Computed values

Task: estimate the PBEsol+U result for CdZnSSe (#156) ((0001) in-plane biaxial strain of +2%).
Answer: V/N 23.9 A^3/atom

Q: What does r2SCAN+rVV10 give for ScBN2 (P3m1)?
A: The V/N is 10.4 A^3/atom.

Experimentally, CuGa2 (P4/mmm) at ambient pressure has a volume of 15.59 Å³/atom (diffraction).
Task: estimate the DFT (PBEsol) result for CuGa$_{2}$ (#38) (P = 1.5 GPa).
Answer: V/N 16.0 A^3/atom

Task: estimate the DFT (PBEsol) result for NiPtCuAl (#216).
Answer: V/N 12.7 A^3/atom

Task: estimate the SevenNet-l3i5 (machine-learned potential) result for VTaNbC3 (I4mm).
Answer: V/N 10.7 A^3/atom

Task: estimate the DFT (r2SCAN) result for Ba3ZrTi2O9 (P4mm).
Answer: V/N 13.5 A^3/atom

Q: What does DFT (PBEsol) give for MgZnO$_{2}$ (#187) (+1.6% [0001] uniaxial strain)?
A: The V/N is 11.3 A^3/atom.

Task: estimate the MACE-MPA-0 (machine-learned potential) result for Cr$_{6}$CdGe (#200) ((001) in-plane biaxial strain of +1.6%).
Answer: V/N 13.1 A^3/atom

Experimentally, Pd (Fm-3m) has a volume of 14.71 Å³/atom (diffraction).
Q: What does DFT-LDA give for Pd?
A: The V/N is 14.1 A^3/atom.

Q: What does DFT (PBEsol) give for InAl$_{3}$N$_{4}$ (#8) (+0.5% [001] uniaxial strain)?
A: The V/N is 11.7 A^3/atom.

In experiments on ScAg (Pm-3m), the volume is 19.86 Å³/atom (diffraction).
Q: What does DFT (PBE) give for B2 ScAg (Pm-3m)?
A: The V/N is 20.2 A^3/atom.

Q: What does MACE-MPA-0 (machine-learned potential) give for NdFeNi$_{4}$ (#187) (-1.2% [0001] uniaxial strain)?
A: The V/N is 14.4 A^3/atom.

Q: What does DFT (PBEsol) give for Hg$_{2}$Mg$_{3}$S$_{4}$Se (#160) ((0001) in-plane biaxial strain of +1%)?
A: The V/N is 24.6 A^3/atom.

Task: estimate the DFT (PBE) result for GaAlAsSb (#156) (+0.8% [0001] uniaxial strain).
Answer: V/N 26.8 A^3/atom

Task: estimate the MEAM (force field) result for Mn2CoNi (Pmmm) (at 4 GPa).
Answer: V/N 11.3 A^3/atom

Q: What does DFT (PBE) give for Co$_{3}$PdSi$_{4}$ (#146)?
A: The V/N is 11.7 A^3/atom.